DFT results

At the r²SCAN+rVV10 level, double perovskite La2MgPtO6 shows a volume of 12.3 Å³/atom.
According to HSE06 hybrid DFT, AgPbF8 (P-1) has a volume of 16.6 Å³/atom.
At the r²SCAN+U+rVV10 level, MnNbCl6 (manganese niobium chloride) (#15) shows a volume of 24.8 Å³/atom.
According to HSE06 hybrid DFT, Ag2SnTe2Se (#8) has a volume of 31.9 Å³/atom.
According to r2SCAN meta-GGA, LaYAl2O6 (lanthanum yttrium aluminum oxide) (#155) has a volume of 10.5 Å³/atom.
According to r2SCAN meta-GGA, TlAlTe2 (I4/mcm) has a volume of 32.0 Å³/atom.
When CaIr2P2 (P3121) is measured, the volume is 17.74 Å³/atom (diffraction). According to r2SCAN meta-GGA, CaIr2P2 (calcium iridium phosphide) (#152) has a volume of 17.8 Å³/atom.
At the r2SCAN meta-GGA level, W4NiP (P4/mcc) shows a volume of 14.0 Å³/atom.
At the r2SCAN meta-GGA level, intermetallic NaIrSn4 (#140) shows a volume of 24.6 Å³/atom.
According to r2SCAN meta-GGA, VCrH3 (Cm) has a volume of 7.2 Å³/atom.
According to r2SCAN meta-GGA, intermetallic Fe2Ga5 (#127) has a volume of 14.5 Å³/atom.
According to r2SCAN meta-GGA, intermetallic PtCuBe2 (#67) has a volume of 10.7 Å³/atom.
In the lab, NaCuTe (P4/nmm) shows a volume of 22.73 Å³/atom (diffraction). At the r2SCAN meta-GGA level, NaCuTe (sodium copper telluride) (#129) shows a volume of 22.5 Å³/atom.
Experiment gives MgP4 (P21/c) a volume of 19.46 Å³/atom (diffraction). According to r2SCAN meta-GGA, MgP4 (C2/c) has a volume of 19.7 Å³/atom.
At the r2SCAN meta-GGA level, Sr2CuO2I (#166) shows a volume of 23.9 Å³/atom.
As measured, ThAl2 (P6/mmm) has a volume of 23.13 Å³/atom (diffraction). According to r2SCAN meta-GGA, ThAl2 (I41/amd) has a volume of 23.6 Å³/atom.
Experimentally, CaB2O4 (Pccn) has a volume of 10.35 Å³/atom (diffraction). According to r2SCAN meta-GGA, CaB2O4 (#173) has a volume of 8.9 Å³/atom.
According to r²SCAN+rVV10, VSeS (#186) has a volume of 19.1 Å³/atom.
According to r2SCAN meta-GGA, Mo4B2C3 (#194) has a volume of 10.1 Å³/atom.
At the r2SCAN meta-GGA level, CsHg4Sb3 (cesium mercury antimonide) (#123) shows a volume of 31.2 Å³/atom.
In experiments on AgCrP2S6 (P2/c), the volume is 20.25 Å³/atom (293 K, diffraction). According to r²SCAN+rVV10, AgCrP2S6 (#13) has a volume of 20.3 Å³/atom.
At the r2SCAN meta-GGA level, intermetallic TmTi3Bi4 (#69) shows a volume of 23.3 Å³/atom.
At the r2SCAN meta-GGA level, intermetallic Nb2Ni2Be15 (#166) shows a volume of 9.1 Å³/atom.
According to r2SCAN meta-GGA, Cs2MgHgF6 (cesium magnesium mercury fluoride) (#225) has a volume of 16.6 Å³/atom.
At the r2SCAN meta-GGA level, GdPd2S (gadolinium palladium sulfide) (#63) shows a volume of 18.9 Å³/atom.
At the r²SCAN+rVV10 level, YMnSi (yttrium manganese silicide) (#129) shows a volume of 19.1 Å³/atom.
At the r2SCAN meta-GGA level, intermetallic GdPt4In (#216) shows a volume of 18.3 Å³/atom.
According to r2SCAN meta-GGA, FeRuSi2 (Fm-3m) has a volume of 11.4 Å³/atom.
At the r2SCAN meta-GGA level, intermetallic VCoOsBe (#216) shows a volume of 11.4 Å³/atom.
At the r2SCAN meta-GGA level, Mg2PdPtTe2 (magnesium palladium platinum telluride) (#115) shows a volume of 21.4 Å³/atom.
According to r2SCAN meta-GGA, intermetallic TiMoAl6 (#123) has a volume of 15.1 Å³/atom.
According to r2SCAN meta-GGA, LiCu3SiS4 (#215) has a volume of 16.1 Å³/atom.